First-principles data

[Stillinger-Weber (force field)] Cd₃Hg₂Zn₃S₈ in P3m1, #156, at p = 1.5 GPa (remark: without LO-TO splitting): maximum zone-center phonon frequency (no LO-TO splitting) = 459 1/cm
[DFT (LDA)] ordered Mg₀.₂Cd₀.₈Se in R3m, #160, (0001) in-plane biaxial strain of +2.4%: calculated minimum direct band gap = 0.486 eV
[DFT-PBEsol] ScKF₄ in P4/mmm, #123, at the lattice parameters of ScAgF₄ (remark: without LO-TO splitting): maximum zone-center phonon frequency (no LO-TO splitting) = 483 1/cm
[rVV10] SnSe in Fmm2: calculated E_g = 0.00 eV [experiment: SnSe (phase not stated): band gap = 0.9 eV (indirect, bulk)]
[DFT-PBEsol] ScAu₃Al₂ in P4/mmm, #123 (remark: without LO-TO splitting): maximum zone-center phonon frequency (no LO-TO splitting) = 251 1/cm
[DFT-PBEsol] Sc₂S₃ in R3̄c, #167: V/N = 20.6 Å³/atom
[CHGNet 0.3.0 (machine-learned potential)] Gd2BiO2 in I4/mmm, -1% biaxial strain in the (001) plane: V/N = 20.7 Å³/atom
[GFN1-xTB (tight binding)] NbMo₃Se₈ in P6̄m2, #187 (remark: doubtful: it relaxed to a cell whose proportions differ from the given one's by over 8%; without LO-TO splitting): maximum zone-center phonon frequency (no LO-TO splitting) = 295 1/cm
[PET-MAD-S 1.6 (machine-learned potential)] Hg3STeSe in P21: K_0 = 46 GPa
[r²SCAN+D3(BJ)-ATM] VZn₃ in Cmcm, #63: electronic density of states near the Fermi level (within about 0.2 eV) = 0.419 states/eV per atom, spin polarisation near the Fermi level = -47.19 %, maximum site-projected spin moment = 1.051 Bohr magnetons, E − E(Pm3̄m) = 96.59 meV/atom
[PET-MAD-S 1.6 (machine-learned potential)] W₄Mo₂C₃Si₃ in P3m1, #156: C44 = 190.3 GPa, Voigt-Reuss-Hill Poisson ratio ν_VRH = 0.278, longitudinal wave speed c_L in a polycrystal = 6.093 km/s, speed of sound (shear waves, polycrystal) = 3.381 km/s, Debye temperature from elastic constants = 483.2 K
[PBEsol+DMFT] CaMgVI₆ in P312, #149: max. long-lived d moment (PM state) = 3.015 Bohr magnetons, maximum short-time (τ = 0) d-shell moment = 3.100 Bohr magnetons
[HISS] WRh₂ in Cmcm, #63: calculated E_g = 0.00 eV
[rSCAN] Mg3BN3 in P4/mmm, -2.4% uniaxial strain along [110]: energy relative to the unstrained structure = 3.215 meV/atom, applied uniaxial stress (σ > 0 for tension) = -4.061 GPa
[DFT-HSE06] antifluorite Mg₂Si, +3% equibiaxial strain in (110), other strain components zero: calculated minimum direct band gap = 2.006 eV, energy relative to the unstrained structure = 16.43 meV/atom, mean in-plane normal stress in the tension-positive convention = 3.863 GPa [experiment: unstrained Mg2Si (Fm-3m): smallest direct gap = 2.17 eV]
[PET-MAD-S 1.6 (machine-learned potential)] Y₄Au₃Cd in P4/mmm, #123: C44 = 29.64 GPa, Voigt-Reuss-Hill Poisson ratio ν_VRH = 0.336, longitudinal wave speed c_L in a polycrystal = 3.538 km/s, speed of sound (shear waves, polycrystal) = 1.760 km/s, Debye temperature from elastic constants = 204.2 K
[DFT-PBEsol] Sc₃In₃GaN₇ in R3m, #160, (0001) in-plane biaxial strain of +0.5% (remark: doubtful): static relative permittivity = 55.5
[PET-OMat-S (machine-learned potential)] WRuCoPt in Pmmm (remark: without LO-TO splitting): maximum zone-center phonon frequency (no LO-TO splitting) = 212 1/cm
[SCAN] Sr₂MgH₆ in P3̄m1, #164: ΔE_f = -0.55 eV per atom
[DFT-PBEsol] Zr₂SbS in R3m, #160: K_0 = 125 GPa
[HISS+SOC] rock-salt SrO: V/N = 16.9 Å³/atom [experiment: volume = 14.99 Å³/atom (diffraction)]
[SOGGA] Sr₂Se₃ in I4₁md, #109: frequency of the lowest Γ-point optical mode (negative values denote imaginary frequencies) = 22.83 1/cm
[PET-MAD-S 1.6+D3(BJ) (machine-learned potential)] SnS₂ in R3̄m, #166, +1.6% equibiaxial strain in (0001), other strain components zero: frequency of the lowest Γ-point optical mode (negative values denote imaginary frequencies) = 23.26 1/cm
[EAM (force field)] TiAg in Pmma, #51, +2.4% equibiaxial strain in (010), other strain components zero: frequency of the lowest Γ-point optical mode (negative values denote imaginary frequencies) = 53.77 1/cm